r2SCAN+rVV10 gives WSeBr<sub>4</sub> (space group P-1, No. 2) a cell volume per atom of 29.5 Å³ per atom.
In experiments on Zr3In (Pm-3m), the volume is 22.18 Å³/atom (diffraction). PBE predicts that Zr3In (space group Pm-3m) has a cell volume per atom of 22.4 Å³ per atom.
Measurements on CaHBO3 (P21/c) find a volume of 10.61 Å³/atom (diffraction). r2SCAN+rVV10 predicts that CaHBO3 (space group P21) has a cell volume per atom of 10.5 Å³ per atom.
HSE06 predicts that Sr<sub>2</sub>NH (space group R-3m, No. 166) has a cell volume per atom of 19.8 Å³ per atom.
r2SCAN gives LiPt<sub>2</sub>Al<sub>4</sub> (space group R-3m, No. 166) a cell volume per atom of 15.2 Å³ per atom.
r2SCAN+rVV10 gives LiNb2Se4 (space group R-3m) a cell volume per atom of 19.9 Å³ per atom.
r2SCAN+rVV10 gives Cu2ZnTiS4 (space group P-42m) a cell volume per atom of 18.7 Å³ per atom.
r2SCAN gives Li<sub>4</sub>HfTiN<sub>4</sub> (space group P2/m, No. 10) a cell volume per atom of 9.3 Å³ per atom.
r2SCAN+rVV10 predicts that YP<sub>12</sub>I<sub>3</sub> (space group P-1, No. 2) has a cell volume per atom of 24.8 Å³ per atom.
HSE06+D3 gives PtGeS<sub>3</sub> (space group Pmma, No. 51) a cell volume per atom of 20.4 Å³ per atom.
r2SCAN predicts that Li<sub>6</sub>CaPb<sub>2</sub>O<sub>6</sub> (space group R-3, No. 148) has a cell volume per atom of 11.8 Å³ per atom.
PBEsol predicts that PdPt<sub>2</sub>Ga<sub>6</sub> (space group P-3m1, No. 164) has a cell volume per atom of 17.2 Å³ per atom.
r2SCAN gives Nb<sub>9</sub>S (space group P4/mmm, No. 123) (spin polarization neglected) a cell volume per atom of 17.4 Å³ per atom.
r2SCAN gives B<sub>2</sub>C<sub>2</sub>O<sub>7</sub> (space group R32, No. 155) a cell volume per atom of 9.9 Å³ per atom.
r2SCAN predicts that CuNbOF4 (space group C2) has a cell volume per atom of 13.9 Å³ per atom.
As measured, Li2CaGeO4 (I-42m) has a volume of 10.89 Å³/atom (diffraction). r2SCAN gives Li<sub>2</sub>CaGeO<sub>4</sub> (space group Pmn2<sub>1</sub>, No. 31) a cell volume per atom of 11.3 Å³ per atom.
Experiment gives CaAl2Ge2 (P-3m1) a volume of 21.68 Å³/atom (293 K, diffraction). r2SCAN gives CaAl2Ge2 (space group P-3m1) a cell volume per atom of 21.5 Å³ per atom.
r2SCAN+rVV10 gives Sn6SiF16 (space group C2/c) a cell volume per atom of 15.4 Å³ per atom.
As measured, GeTe (Fm-3m) has a volume of 27.27 Å³/atom (diffraction). r2SCAN+rVV10 predicts that rhombohedral GeTe (spin polarization neglected) has a cell volume per atom of 27.2 Å³ per atom.
PBEsol predicts that Ti3Te (space group Pm-3n) has a cell volume per atom of 16.9 Å³ per atom.
r2SCAN predicts that Li<sub>2</sub>BC (space group R3m, No. 160) has a cell volume per atom of 10.0 Å³ per atom.
r2SCAN predicts that PbBeGeO<sub>4</sub> (space group Cm, No. 8) has a cell volume per atom of 13.6 Å³ per atom.
r2SCAN predicts that Cr4AlB4 (space group Immm) has a cell volume per atom of 8.8 Å³ per atom.
PBEsol gives Na3Ba5Ir (space group I4mm) a cell volume per atom of 46.3 Å³ per atom.